[DFT (PBEsol)] nickel phosphide (Ni3P2) in #115, +1% uniaxial strain along [100]: mean atomic volume = 11.9 Å³/atom
[DFT (r2SCAN)] K4CuAgSbBi in #8, +1.5% uniaxial strain along [001]: mean atomic volume = 34.3 Å³/atom
[MS1] Al6NP4As in P3m1: mean atomic volume = 19.3 Å³/atom
[hybrid DFT (HSE06)] Ti5Li3 in P4/mmm: mean atomic volume = 18.3 Å³/atom
[MACE-MPA-0 (machine-learned potential)] ordered InAs0.25Sb0.75 in #38: mean atomic volume = 34.5 Å³/atom
[DFT (r2SCAN)] Rb3RhH6 in Fm-3m: mean atomic volume = 16.4 Å³/atom
[hybrid DFT (HSE06)] chalcopyrite CuBS2, -1.6% biaxial strain in the (100) plane: mean atomic volume = 13.9 Å³/atom
[PET-OMat-S (machine-learned potential)] ordered Hg0.5Cd0.5Te0.5Se0.5 in #123: mean atomic volume = 26.6 Å³/atom
[r2SCAN+D3(BJ)-ATM] C16H20S2 in #2: mean atomic volume = 9.2 Å³/atom
[DFT (r2SCAN)] ordered Ta0.5Nb0.5RuCu2 in #25, +2% uniaxial strain along [001]: mean atomic volume = 13.7 Å³/atom
[DFT (PBEsol)] ordered AmOBr0.5Cl0.5 in #99, +3% biaxial strain in the (100) plane: mean atomic volume = 19.0 Å³/atom
[DFT (r2SCAN)] intermetallic VFeCoGa in #131: mean atomic volume = 11.5 Å³/atom
[DFT (PBEsol)] intermetallic Lu9ZnGa2 in #65: mean atomic volume = 24.2 Å³/atom
[DFT (r2SCAN)] intermetallic CsNa2Bi in #166: mean atomic volume = 41.1 Å³/atom
[EAM (force field)] Co4Pt3Ni in Immm: mean atomic volume = 12.3 Å³/atom
[DFT (PBEsol)] ordered ZnGa1.5Al0.5In in #71: mean atomic volume = 18.6 Å³/atom
[PET-OMat-S (machine-learned potential)] intermetallic AlCoAg14 in #65: mean atomic volume = 17.2 Å³/atom
[PET-OMat-S (machine-learned potential)] Ti3SbO2 in #164, at 12 GPa: mean atomic volume = 12.2 Å³/atom
[PET-OMat-S+D3(BJ) (machine-learned potential)] AlGeTaO6 in #102, +2% uniaxial strain along [001]: mean atomic volume = 10.2 Å³/atom
[PET-OMAD-S (machine-learned potential)] yttrium palladium copper silicide (YPd4Cu2Si) in #166: mean atomic volume = 14.9 Å³/atom
[DFT (PBEsol)] Zn5CdSe4Te2 in #157: mean atomic volume = 25.1 Å³/atom
[DFT (LDA)] ordered In0.5Ga0.5S0.5Se0.5 in #160, -1.6% biaxial strain in the (0001) plane: mean atomic volume = 23.7 Å³/atom
[DFT (r2SCAN)] intermetallic TiNbMo3Al3 in #25: mean atomic volume = 15.7 Å³/atom
[DFT (r2SCAN)] PdCo4 in C2/m: mean atomic volume = 11.7 Å³/atom
[PET-OMat-S (machine-learned potential)] intermetallic Ru2CoPt4Cu in #123, -1% biaxial strain in the (001) plane: mean atomic volume = 14.1 Å³/atom
[PET-OMAD-S (machine-learned potential)] intermetallic NiAg8In5 in #38: mean atomic volume = 17.9 Å³/atom
[SOGGA] intermetallic Mn2NiAl3 in #123: mean atomic volume = 12.3 Å³/atom
[PET-OMAD-S (machine-learned potential)] Sn4Ge10SiC in #1: mean atomic volume = 23.6 Å³/atom
[DFT (r2SCAN)] yttrium zirconium oxide (Y3ZrO) in #221: mean atomic volume = 22.7 Å³/atom
[MACE-MPA-0+D3(BJ) (machine-learned potential)] C6H16Cu2N2O12 in #2, at 1 GPa: mean atomic volume = 9.1 Å³/atom [experimental value: C6H16Cu2N2O12 (P-1) at ambient pressure: volume = 9.22 Å³/atom (293 K, diffraction)]
[PET-MAD-S 1.6 (machine-learned potential)] intermetallic Pd2AuTl in #123: mean atomic volume = 17.6 Å³/atom
[MACE-MPA-0 (machine-learned potential)] thallium copper fluoride (TlCuF3) in #221: mean atomic volume = 14.4 Å³/atom